Calculations on the (10-10) surface of TaNiSi (P-62m) (21.2 Å film) with HISS yield a computed band gap of 0.00 eV. With PBEsol, we obtain for TiFe2Si (Fm-3m) a computed band gap of 0.35 eV. Experiment gives TiFe2Si (full Heusler L2_1, Fm-3m) a band gap of 0.4 eV (film, 300 K, optical absorption). With r²SCAN, we obtain for Ti5Ru6As (Immm) a computed band gap of 0.00 eV. With HSE06, we obtain for a (110) slab of Zr2NbAu (P4/mmm) (4.8 Å film) a computed band gap of 0.00 eV. With LDA, we obtain for a (110) slab of Y5NiAu4 (P4/mmm) (5.0 Å film) a computed band gap of 0.00 eV. With LDA (VWN), we obtain for the (110) surface of VMo (Pm-3m) (12.9 Å film) a computed band gap of 0.00 eV. With HSE06, we obtain for a (10-10) slab of Fe3Sn (about 9 Å thick, with Pb for the outermost Sn) a computed band gap of 0.00 eV. Calculations on wurtzite mercury sulfide with HSE12s yield a computed band gap of 0.56 eV. Experiment gives HgS (hexagonal, P3121) a band gap of 2.0 eV (300 K). With HSE06, we obtain for a (010) slab of Sc2CuGa2 (C2/m) (8.2 Å film) a computed band gap of 0.00 eV. Calculations on a (010) film of TiIr (about 8 Å thick ({110} on the underlying tetragonal axes), with Pt for the outermost Ir) with HSE06 yield a computed band gap of 0.00 eV. Calculations on orthorhombic gadolinium fluoride with PBEsol yield a computed band gap of 4.49 eV. In the lab, GdF3 (Pnma) shows a band gap of 11.0 eV (film). With HSE06, we obtain for ScAlN2 (Pmc21) a computed band gap of 2.93 eV. With HSE06, we obtain for the (100) surface of Gd2CuO4 (I4/mmm) (7.7 Å film) a computed band gap of 0.00 eV. Experimentally, bulk Gd2CuO4 (I4/mmm) has a band gap of 1.41 eV (powder, diffuse reflectance). With HSE06, we obtain for a (010) slab of Au5Cu (Cmmm) (12.2 Å film) a computed band gap of 0.00 eV. With HSE06, we obtain for a freestanding sheet of Mg2MnI6 (P-31m) (1 layer) a computed band gap of 3.98 eV. Calculations on a (100) film of AuIn3 (about 10 Å thick) with HISS+SOC yield a computed band gap of 0.00 eV. With r²SCAN, we obtain for In2GaAl2As5 (C2) a computed band gap of 1.22 eV. With HISS, we obtain for a (001) slab of Au5In2 (C2/c) (15.0 Å film) a computed band gap of 0.00 eV. Calculations on a sheet of Sb6S4Se2Te3 (Cm) (1 layer) with HSE06+D3(BJ) yield a computed band gap of 1.03 eV. With HSE06, we obtain for a (10-10) slab of Pd2AuAgSn4 (P-3m1) (10.8 Å film) a computed band gap of 0.00 eV. With PBEsol, we obtain for the (100) surface of Pd5Ni7 (C2/m) (17.5 Å film) a computed band gap of 0.00 eV. Calculations on Au3CuIn (P21/c) with vdW-DF3-opt2 yield a computed band gap of 0.00 eV. With HSE12, we obtain for SnTeS4 (C2/m) a computed band gap of 1.42 eV. Calculations on PtIn2 (I4/mcm) with HSEsol+SOC yield a computed band gap of 0.00 eV.